Simulation summary

| Formula | Space group | System | Functional | Remark | Result | observed |
|---|---|---|---|---|---|---|
| (11-20) ferroelectric lithium metatantalate surface | R3c | 10.3 Å film | HSE06 hybrid DFT | - | computed E_gap 4.98 eV | bulk LiTaO3 (near-stoichiometric ferroelectric LiTaO3, R3c): optical gap 4.7 eV (UV-visible-NIR absorption) |
| NbMoSe4 | P-3m1 | Ta-for-Nb substitution, 16.7% Ta | PBE+D3(BJ) | - | a-axis length 3.349 Å; unit cell dimension c 25.25 Å; doped-site bond distance d_avg, averaged over the 6 nearest neighbours 2.580 Å; change in average atomic volume 0.004 % | - |
| Ga2In3As5 | Cm | Ge-for-In substitution (site 3 of 3), 1 in 9 | DFT-LDA | doubtful: it includes the strain energy of another functional's geometry | substitution energy E_sub 0.68 eV | - |
| Li2Pd3Pt9Cd2 | Fmm2 | - | PET-OMat-S (machine-learned potential) | - | G_VRH 49.63 GPa; polycrystalline Young's modulus (Hill) 135.5 GPa; ω_max(Γ) of the simulation cell 356.6 1/cm; alloy formation enthalpy from the P4/mmm parent compounds LiPt6Cd and LiPd6Cd -5.166 meV per atom | - |
| MgAlB4 | Immm | Hg substituting for Al, 1 in 4 | r2SCAN meta-GGA | doubtful | substitution energy E_sub 3.78 eV | - |
| WMoTe4 | Pmmn | sheet, 4 layers | r2SCAN+rVV10 | - | IP 4.90 eV | - |
| Sc3InN4 | Pmmm | - | AM05 | - | computed widest DOS gap near the Fermi level EF 0.623 eV; computed HOMO-LUMO energy gap ΔEHL 0.623 eV | - |
| In2GaSb3 | P3m1 | - | SevenNet-0 (machine-learned potential) | without LO-TO splitting | highest optical phonon frequency at Γ 167 1/cm | - |
| Ag4BrClI2 | I4mm | - | MACE-MPA-0+D3(BJ) (machine-learned potential) | doubtful: it relaxed to a cell whose proportions differ from the given one's by over 8% | bulk modulus B0 14 GPa | - |
| Si9Ge3N16 | P1 | C-for-N substitution (site 3 of 16), 1 in 16 | HSE06 hybrid DFT | - | computed widest DOS gap near the Fermi level EF 3.018 eV; computed HOMO-LUMO energy gap ΔEHL 2.332 eV; net spin magnetization integrated over the cell 1 Bohr magnetons; largest single-site spin moment (m_max) 0.382 Bohr magnetons | - |
| CaMgC4 | Cm | neutral C vacancy (site 4 of 4), 24-atom cell | DFT (PBE) | - | net spin magnetization integrated over the cell 2 Bohr magnetons | - |
| (110) cubic KSF surface | - | 8.6 Å film | DFT (PBEsol) | - | conduction band minimum below the vacuum level 1.44 eV | - |
| In2Ga6Te3Se5 | P3m1 | Sn-for-Ga substitution (site 1 of 6), 5.56% Sn | PBE+D3(BJ) | doubtful | net spin magnetization integrated over the cell 0.332 Bohr magnetons; largest single-site spin moment (m_max) 0.039 Bohr magnetons | - |
| InAl2N3 | P3m1 | Pb-for-Al substitution (site 2 of 4), 25% Pb | HSE06 hybrid DFT | doubtful: the run may have ended in a false, metastable or unconverged electronic or spin state | computed widest DOS gap near the Fermi level EF 0.334 eV; computed HOMO-LUMO energy gap ΔEHL 0.000 eV; net spin magnetization integrated over the cell 0.040 Bohr magnetons; largest single-site spin moment (m_max) 0.022 Bohr magnetons | - |
| SiGe3O8 | C2 | - | DFT (PBEsol) | - | Si–neighbour distance averaged over the 4 closest atoms 1.629 Å; Ge–neighbour distance averaged over the 4 closest atoms 1.752 Å | - |
| elemental iron | - | slab cut parallel to the (110) plane, about 14 Å thick | DFT (PBEsol) | - | net spin moment 2.24 μB per atom | - |